Calculated properties

DFT-r2SCAN predicts that SiSn (P6₃mc) has a lattice constant a of 4.239 Å, a lattice constant c of 6.993 Å, a density of 4.480 g/cm³, a mean distance to the nearest neighbour of 2.601 Å and a shortest distance between two atoms other than H of 2.601 Å.
rev-vdW-DF2 predicts that matlockite-type PbFI has a lattice constant a of 4.220 Å, a lattice constant c of 8.943 Å, a density of 7.363 g/cm³, a mean distance to the nearest neighbour of 2.834 Å and a mean spacing of the layers of 8.943 Å. Measurements on it find a = 4.23, c = 8.77 Å.
DFT-PBEsol gives W_{Ti} in Ti₂MnCo (Fm3̄m) (1 in every 16 substituted) a lattice constant a of 5.860 Å, a mean distance from the doped site to its 8 nearest neighbours of 2.527 Å and a change in volume per atom of 0.406 %.
DFT-PBEsol gives Zr_{Nb} in TaNbAl₆ (Cmmm) (-0.75% biaxial strain in the (010) plane ({001} in the parent tetragonal cell), 1/4 doping) a lattice constant a of 5.370 Å, a lattice constant b of 8.618 Å, a lattice constant c of 5.370 Å, a mean distance from the doped site to its 12 nearest neighbours of 2.831 Å and a change in volume per atom of 0.690 %.
DFT-PBE gives KNbO₃ (Amm2) a lattice constant a of 3.982 Å, a lattice constant b of 5.794 Å, a lattice constant c of 5.831 Å, a density of 4.443 g/cm³, a mean distance to the nearest neighbour of 2.074 Å and a mean distance from Nb to its 6 nearest neighbours of 2.042 Å. Measurements on it find a = 4.007 Å (perovskite, on the paper's own axes) and a density of 4.621 g/cm³ (orthorhombic, single crystal).
DFT-PBEsol predicts that Au_{Hg} (site 1 of 3) in Cd₃Hg₃STe₅ (Cm) (1 in every 9 substituted) has a lattice constant a of 16.77 Å, a lattice constant b of 4.477 Å, a lattice constant c of 10.75 Å, a mean distance from the doped site to its 4 nearest neighbours of 2.652 Å and a change in volume per atom of -1.072 %.
PBE+D3(BJ) gives Sc_{Hf} in HfSe₂ (P3̄m1) (doped at 1 in 9, biaxially strained by -1.5% in the (0001) plane) a lattice constant a of 3.660 Å, a lattice constant c of 6.054 Å, a mean distance from the doped site to its 6 nearest neighbours of 2.671 Å and a change in volume per atom of -0.964 %.
DFT (LDA) gives CaMoO4 (I41/a) a lattice constant a of 5.135 Å and a lattice constant c of 11.06 Å. In experiments on it, a = 5.23, c = 11.44 Å.
DFT-PBE predicts that NbMo₂ (P3̄m1) has a lattice constant a of 4.515 Å, a lattice constant c of 2.791 Å, a density of 9.596 g/cm³, a mean distance to the nearest neighbour of 2.763 Å and a mean distance from Mo to its 8 nearest neighbours of 2.772 Å.
DFT-r2SCAN predicts that C_{N} (site 6 of 6) in InAlN₂ (Cm) (1 in every 18 substituted) has a lattice constant a of 12.25 Å, a lattice constant b of 3.286 Å, a lattice constant c of 7.980 Å, a mean distance from the doped site to its 4 nearest neighbours of 2.102 Å and a change in volume per atom of 0.600 %.
DFT-PBEsol gives Si_{Ga} in CuAu-ordered InGaP₂ (12.5% Si doping) a lattice constant a of 3.998 Å, a lattice constant c of 5.665 Å, a mean distance from the doped site to its 4 nearest neighbours of 2.299 Å and a change in volume per atom of 0.180 %.
DFT-PBEsol predicts that Sb_{Zr} in a sheet of TiZrNTe₂ (1 in every 7 substituted) has a lattice constant a of 3.357 Å, a height between the outermost atoms of 6.625 Å, a mean distance from the doped site to its 3 nearest neighbours of 2.751 Å and a change in area per atom of -0.288 %.